Formula; Space group; Case; experiment; Functional; Remark; Computed E_g (direct) [eV]
HfOS; P2_13; -; -; PBE; -; 3.566
ordered SnS0.5Se0.5; -; ultrathin sheet; -; PBEsol; -; 1.024
M-type YTaO4; -; -; band gap 5.0 eV (transmittance); PBEsol; -; 4.080
trigonal Se; P3_221; external pressure of 1.5 GPa; Se (P3221) at ambient pressure: smallest direct gap 1.95 eV (at an unstated temperature); HSE06@PBE; -; 0.845
CaSO4; F-43m; under uniaxial strain of +2% in the [111] direction, other dimensions fixed; -; HSE06; -; 6.495
K2SnBr6; P4/mnc; -; -; LAK; -; 2.166
Ti2N2O; Cmc2_1; ε_[100] = -1.5%, uniaxial; -; GW (G0W0 from PBE); -; 3.484
LaN; P63mc; on the lattice of AcN; -; HSE06; -; 2.643
SrAl2HfO6; P4/mmm; at 3 GPa; -; PBE0@PBE; -; 5.336
alpha-GeTe; R3m; -; -; HSE06; -; 0.711
MoSSe; P-6m2; +3.6% (0001) biaxial strain; -; TPSS; doubtful: the gap is so narrow that the bands may be crossed or inverted; 0.533
HfSSe; -; ultrathin sheet, under an in-plane biaxial strain of -1%; -; HSE06@PBE; -; 1.571